{"compound": "tetragonal V2ThCaO8", "space_group": "No. 119", "method": "HSE06 hybrid DFT", "magnetization M [Bohr magnetons per atom]": 0.00}
{"compound": "orthorhombic Ga2Sr2S5", "space_group": "No. 61", "method": "HSE06, with r2SCAN's spin-orbit correction", "theoretical photodiode Eg [eV]": 3.76}
{"compound": "orthorhombic In2CuCa", "space_group": "No. 63", "method": "r2SCAN meta-GGA", "r2SCAN resistivity of a square wire of width 8 nm at room temperature, including any spin-orbit correction [uOhm cm]": 31.0, "τ_Drude(300 K) [fs]": 16.0, "electrical resistivity due to phonon scattering at 77 K in the Ziman approximation, using r2SCAN with any correction for spin-orbit interaction [uOhm cm]": 2.85, "plasma energy ħω_p (r2SCAN) [eV]": 4.54, "(1/ρ)(dρ/dT) of the phonon-limited resistivity at room temperature in r2SCAN with any SOC correction [% per K]": 0.349, "maximum-to-minimum directional resistivity ratio from r2SCAN with any spin-orbit coupling correction": 1.30}
{"compound": "orthorhombic GaSc4S2", "space_group": "No. 63", "method": "phonons alone in r2SCAN, at 300 K", "electron mean free path λ at room temperature (r2SCAN) [nm]": 2.6}
{"compound": "Ag2HgSiS4", "space_group": "I-42m", "method": "Meep, on r2SCAN+rVV10 with the gap of HSE06", "248 nm extinction ratio as a wire-grid polarizer [dB]": 29.2, "pass-axis transmittance of the wire grid at 248 nm [%]": 45}
{"compound": "VCrO4-III", "method": "r2SCAN+U", "magnetization M [Bohr magnetons per atom]": 0.00}
{"compound": "tetragonal BeZnTe2", "space_group": "No. 122", "method": "an optimally tuned hybrid (PBE-based, with a spin-orbit correction)", "offset of the lowest direct gap above the band gap, calculated with the optimally tuned hybrid [eV]": 0.03}
{"compound": "Ag3AsSe4", "space_group": "Pmn21", "method": "r2SCAN+rVV10", "cell volume per atom [Å³/atom]": 24.6}
{"compound": "Hf2(CN2)N2", "space_group": "P-3m1", "system": "temperature: 300", "method": "Boltzmann equation in PET-MAD, on a structure that the potential relaxed and DFT didn't", "off-diagonal share of the lattice thermal conductivity at room temperature in an MLIP-based BTE calculation [%]": 4.50, "τ_4ph⁻¹/τ_tot⁻¹ for heat-carrying phonons at room temperature (machine-learned potential, Boltzmann equation) [%]": 17.5, "thermal-conductivity-weighted median phonon mean free path at room temperature from the BTE with a machine-learning interatomic potential [nm]": 18.1, "aa component of the lattice thermal conductivity tensor at room temperature (phonon Boltzmann equation, ML interatomic potential) [W/(m·K)]": 4.62, "BTE-calculated LTC along the b axis at room temperature using a machine-learning force field (MLFF) [W/(m·K)]": 4.62, "lattice thermal conductivity along [001] at room temperature obtained by solving the BTE with MLIP force constants [W/(m·K)]": 4.28}
{"compound": "orthorhombic Sc2PbS4", "space_group": "No. 62", "experiment": "volume = 21.40 Å³/atom (diffraction)", "method": "r2SCAN meta-GGA", "cell volume per atom [Å³/atom]": 21.7}
{"compound": "monoclinic Cr2Li2O7", "space_group": "No. 15", "method": "G0W0@r2SCAN", "theoretical spin-orbit-corrected G0W0 minimum direct gap [eV]": 4.91, "theoretical minimum direct gap minus fundamental gap from G0W0 with spin-orbit coupling [eV]": 0.10}
{"compound": "hexagonal Ti6CSe2", "space_group": "No. 189", "method": "r2SCAN meta-GGA", "intermediate principal plasma energy normalized to the largest": 0.86, "solar-weighted absorptance of a planar surface [%]": 41, "visible light transmittance of a film 200 nm thick [%]": 0.00, "plasmonic figure of merit −ε′/ε″ at 555 nm": 0.13, "reflectance R at λ = 555 nm [%]": 58, "reflectance contrast between polarisations at 555 nm [points]": 1}